Calculated properties

Sr2HfSnO6 (P4/mmm), at 3 GPa by revPBE -> calculated smallest direct gap 2.972 eV
ordered Hf0.25Zr0.75O2 (Pmm2), under biaxial strain of -2% in the (001) plane by DFT (PBE) -> calculated smallest direct gap 4.309 eV
ordered K0.5Na0.5HSe (Pm) by DFT (PBE) -> calculated smallest direct gap 2.277 eV
Ba2ZrSnO6 (Fm-3m) by SCAN -> calculated smallest direct gap 4.848 eV; vs expt.: BaZr0.5Sn0.5O3 (alloy, Pm-3m): band gap = 4.2 eV (UV-vis diffuse reflectance at room temperature)